Simulation summary

Q: What does HSE give for Ti3NbC2 [R-3m]?
A: The HSE06 bulk modulus is 168 GPa, the G_HSE06 is 41 GPa and the HSE06 Young's modulus is 115 GPa.

Task: estimate the HSE result for monoclinic V₂O₃.
Answer: HSE06 bulk modulus 226 GPa, G_HSE06 97 GPa and HSE06 Young's modulus 255 GPa
Experiment gives V2O3 (α-Al2O3 type (trigonal), R-3c) a bulk modulus of 168.3 GPa (single crystal, 273 K, adiabatic, Hill average, ultrasonic pulse) and a shear modulus of 81.2 GPa (single crystal, 298 K, Hill average, ultrasonic pulse).

Task: estimate the HSE result for ScGdO₃ [Pnma, orthorhombic].
Answer: HSE06 bulk modulus 176 GPa, G_HSE06 90 GPa and HSE06 Young's modulus 230 GPa

Q: What does HSE give for Ti₂CaO₅ [Pmmn, orthorhombic]?
A: The HSE06 bulk modulus is 75 GPa, the G_HSE06 is 47 GPa and the HSE06 Young's modulus is 116 GPa.

Task: estimate the HSE06+D3 result for As2TeSe2 [C2/m] (remark: relaxed again to an a axis 8% shorter than its try's).
Answer: HSE06 bulk modulus 37 GPa, G_HSE06 28 GPa and HSE06 Young's modulus 68 GPa

Q: What does HSE give for CuGd₃O₆ [P1̄, triclinic]?
A: The HSE06 bulk modulus is 140 GPa, the G_HSE06 is 62 GPa and the HSE06 Young's modulus is 162 GPa.

Q: What does HSE give for double perovskite WMgBa₂O₆ [Fm3̄m, cubic]?
A: The HSE06 bulk modulus is 133 GPa, the G_HSE06 is 80 GPa and the HSE06 Young's modulus is 199 GPa.
In experiments on it, the bulk modulus is 137 GPa (powder, high-pressure equation of state).

Q: What does HSE give for zinc blende BeS?
A: The HSE06 bulk modulus is 98 GPa, the G_HSE06 is 71 GPa and the HSE06 Young's modulus is 171 GPa.
In the lab, BeS (F-43m) shows a bulk modulus of 105 GPa.

Q: What does HSE give for AlLi₂BO₄ [I4̄, tetragonal]?
A: The HSE06 bulk modulus is 128 GPa, the G_HSE06 is 79 GPa and the HSE06 Young's modulus is 197 GPa.

Task: estimate the HSE result for Na3W2N5 [I41].
Answer: HSE06 bulk modulus 42 GPa, G_HSE06 14 GPa and HSE06 Young's modulus 38 GPa

Q: What does HSE give for V₂Mg₂O₇ [C2/c, monoclinic]?
A: The HSE06 bulk modulus is 68 GPa, the G_HSE06 is 37 GPa and the HSE06 Young's modulus is 94 GPa.

Q: What does HSE give for NbCuO₃F [P1̄, triclinic]?
A: The HSE06 bulk modulus is 89 GPa, the G_HSE06 is 45 GPa and the HSE06 Young's modulus is 115 GPa.

Q: What does HSE give for AlSiCN [P3m1, trigonal]?
A: The HSE06 bulk modulus is 220 GPa, the G_HSE06 is 156 GPa and the HSE06 Young's modulus is 378 GPa.

Q: What does HSE give for HfSbH [P-6m2]?
A: The HSE06 bulk modulus is 120 GPa, the G_HSE06 is 88 GPa and the HSE06 Young's modulus is 213 GPa.

Task: estimate the HSE result for FeSi-type RuSi [P2₁3, cubic].
Answer: HSE06 bulk modulus 242 GPa, G_HSE06 129 GPa and HSE06 Young's modulus 329 GPa

Q: What does HSE give for alpha-NbBiO₄?
A: The HSE06 bulk modulus is 84 GPa, the G_HSE06 is 30 GPa and the HSE06 Young's modulus is 80 GPa.

Q: What does HSE give for Ti₂ZrN₄ [Cmcm, orthorhombic]?
A: The HSE06 bulk modulus is 267 GPa, the G_HSE06 is 176 GPa and the HSE06 Young's modulus is 432 GPa.

Task: estimate the HSE result for cubic LaAlO3 [Pm-3m].
Answer: HSE06 bulk modulus 213 GPa, G_HSE06 145 GPa and HSE06 Young's modulus 354 GPa
As measured, LaAlO3 (R-3c) has a bulk modulus of 195.8 GPa (average of Carpenter et al.'s measured elastic constants).

Q: What does HSE give for Ba₂Ge₅Si₃O₁₈ [P6̄, hexagonal]?
A: The HSE06 bulk modulus is 123 GPa, the G_HSE06 is 61 GPa and the HSE06 Young's modulus is 157 GPa.